Computed values

compound & symmetry & system & functional & remark & result & lab value \\
\hline
In2Sb2Se3Te3 & No. 10 & - & HSE06+D3(BJ) & doubtful: it includes the strain energy of another functional's geometry & heat of formation -0.29 eV atom⁻¹ & - \\
Pb4Cu4TeSSe4 & No. 2 & (100) biaxial strain, ε = +1.2% & HSE06 hybrid DFT & - & calculated electronic band gap 0.49 eV & - \\
YAlCu2O2Se2 & P4mm & on the lattice of YScCu2O2Se2 & r2SCAN meta-GGA & - & electronic density of states near the Fermi level (within about 0.2 eV) 0.043 states/eV per atom & - \\
GaAl3AsSb3 & No. 156 & (10-10) biaxial strain, ε = -1% & DFT-LDA & doubtful: the k-mesh, or the interpolation on it, may be too coarse & electronic density of states near the Fermi level (within about 0.2 eV) 0.036 states/eV per atom & - \\
Al4PAs3 & No. 38 & - & WC & - & electron effective mass 0.30 m_0 & - \\
SiSe & F-43m & - & r²SCAN+rVV10 & - & V/N 28.0 Å³/atom & - \\
BeAsP & Pna21 & - & GLLB-SC & - & electron effective mass 0.46 m_0 & - \\
Ga4Al3P3Sb4 & No. 160 & - & r2SCAN meta-GGA & - & V/N 25.3 Å³/atom & - \\
Ti8Al4CN3 & P-3m1 & -1% uniaxial strain along [1-100] & DFT-LDA & - & electronic density of states near the Fermi level (within about 0.4 eV) 0.438 states/eV per atom & - \\
SnS & P21/m & +1.5% biaxial strain in the (010) plane & PET-MAD-S 1.6 (machine-learned potential) & - & V/N 25.7 Å³/atom & unstrained SnS (Pnma): volume 24.54 Å³/atom (diffraction) \\
CdMoF6 & R-3 & - & DFT-LDA & - & largest local spin magnetic moment μ_spin 1.588 μ_B & - \\
Zr4Cr2IrRh & No. 123 & at the lattice parameters of Nb4Cr2IrRh & PBEsol+SOC & - & magnetic moment 0.10 Bohr magnetons per atom & - \\
Hf3Mo2C2N3 & R3m & at 5 GPa & r²SCAN+SOC & - & V/N 11.2 Å³/atom & - \\
FeRh4Zn2Sn & No. 123 & - & DFT (PBEsol) & - & bulk modulus K 206 GPa & - \\
monoclinic NbTe2 & - & (010) biaxial strain, ε = +3% & r2SCAN meta-GGA & - & V/N 28.9 Å³/atom & unstrained NbTe2 (C2/m): volume 26.20 Å³/atom (diffraction) \\
V2Ir3Zn & No. 123 & - & MACE-MPA-0 (machine-learned potential) & without LO-TO splitting & ω_max(Γ) 278 cm^-1 & - \\
Ni3PtAu2Cu9 & No. 8 & - & HSE06 hybrid DFT & - & electronic density of states near the Fermi level (within about 0.4 eV) 0.251 states/eV per atom; spin polarisation near the Fermi level -6.96 %; largest local spin magnetic moment μ_spin 0.950 μ_B & - \\
CuCdGaS3 & No. 8 & - & HSE06 hybrid DFT & - & calculated electronic band gap 1.41 eV & - \\
SmZn2Ge2 & I4/mmm & - & DFT (PBEsol) & - & magnetic moment 1.19 Bohr magnetons per atom & - \\
LaCoGe & No. 129 & (001) biaxial strain, ε = -1.5% & DFT (PBEsol) & doubtful & E_strain 4.258 meV/atom & - \\
NiBi2O6 & No. 136 & nonmagnetic calculation & r2SCAN meta-GGA & doubtful & total energy minus that of the run with ferromagnetic starting moments 676.1 meV per Ni atom & - \\
TiCo7 & P-6m2 & -1.5% biaxial strain in the (0001) plane & PBEsol+DMFT & - & maximum PM-phase persistent d-shell moment 0.472 μ_B; largest equal-time local magnetic moment of any d shell 1.618 μ_B; ratio of the quasiparticle effective mass to the band mass 1.701 & - \\
La3B2C2N2 & No. 12 & - & DFT (PBEsol) & - & V/N 15.3 Å³/atom & - \\
C16H10ZnN4O2 & P-1 & -1.2% uniaxial strain along [100] & HSE06+D3 & - & a-axis lattice constant 3.818 Å; b 8.462 Å; unit-cell edge length c 10.46 Å; density ρ 1.794 g/cm^3; average nearest-neighbour interatomic distance 1.195 Å; minimum first-shell distance around H 1.081 Å & - \\